Simulation summary

Within PBEsol, cubic Ti6Ni7Ga16 [Fm-3m] (at 4.5 GPa) is found to have a lattice constant a of 11.59 Å, a density of 7.729 g/cm³, a mean distance to the nearest neighbour of 2.445 Å, a shortest distance from Ni to its first shell of neighbours of 2.386 Å, a longest distance from Ni to its first shell of neighbours of 2.528 Å and a change in volume of -2.976 %.

Within PBEsol, orthorhombic HfZrPdPtSi2 [Pmc2_1] is found to have a longest distance from Pd to its first shell of neighbours of 3.084 Å.

Within GFN1-xTB (tight binding), 1T-platinum disulphide [P-3m1] (-3.6% biaxial strain in the (0001) plane) is found to have a volume of 15.8 Å³ per atom. When unstrained PtS2 (P-3m1) is measured, the volume is 18.26 Å³/atom (diffraction).

CdSnCl4 [C2/m] was studied in LDA, where its hole mass (harmonic mean over directions) equals 1.619 m_e.

GaAlO3 [R-3] (-0.8% biaxial strain in the (0001) plane) was studied in PBE, where its energy relative to the unstrained cell equals 1.850 meV/atom and its mean in-plane stress, positive in tension equals -3.999 GPa.

Within vdW-DF, trigonal C5Si7 [P3m1] (at 3 GPa) is found to have a calculated band gap of 0.00 eV.

zinc-blende cadmium monosulfide was studied in GW (G₀W₀@PBEsol), where its calculated band gap equals 1.88 eV. In the lab, it shows a band gap of 2.42 eV (sphalerite, 298 K).

Within r²SCAN, monoclinic Mg2CdZn3O6 [Cm] (-2.25% uniaxial strain along [001]) is found to have an energy relative to the unstrained cell of 2.034 meV/atom and a uniaxial stress, positive in tension of -2.255 GPa.

tetragonal dihydrogen monoxide [P4_2nm] was studied in r²SCAN+D3(BJ), where its lattice constant c equals 3.158 Å, its density equals 1.689 g/cm³, its mean distance to the nearest neighbour equals 0.984 Å, its shortest distance from H to its first shell of neighbours equals 0.984 Å and its longest distance from H to its first shell of neighbours equals 0.984 Å. When H2O (ice, P63/mmc) is measured, the density is 916.7 kg/m³ (273 K).

monoclinic Cu2CdHfO4 [C2/m] (+1% biaxial strain in the (001) plane) was studied in PBE, where its longest distance from Hf to its first shell of neighbours equals 2.136 Å and its strain normal to the (001) plane equals -1.262 %.

Within LDA, rhombohedral Hf3SSe5 [R3] (-0.5% biaxial strain in the (0001) plane) is found to have a calculated band gap of 0.38 eV.

cubic Mg4VN4 [P-43m] (+1.2% biaxial strain in the (001) plane) was studied in r²SCAN+rVV10, where its magnetic moment equals 0.11 μB per atom.

Li2MnV3O8 [R3m] (-1% uniaxial strain along [0001]) was studied in revTPSS, where its hole mass (harmonic mean over directions) equals 2.159 m_e and its largest spin moment on one atom equals 4.199 μB.

Within MS2, a 2D form of SbVN2Cl2 is found to have a density of states within about 0.2 eV of the Fermi level of 0.364 states/eV per atom.

Within PBEsol, tetragonal NiCoSi2 [P4/mmm] (on the lattice of RuCoSi2) is found to have a mean distance to the nearest neighbour of 2.450 Å and a mean distance from the Ni site to its 14 nearest neighbours of 2.630 Å.

orthorhombic Sn3Pb3Si2 [Pmm2] (at 2 GPa) was studied in PBEsol, where its density of states within about 0.2 eV of the Fermi level equals 0.176 states/eV per atom.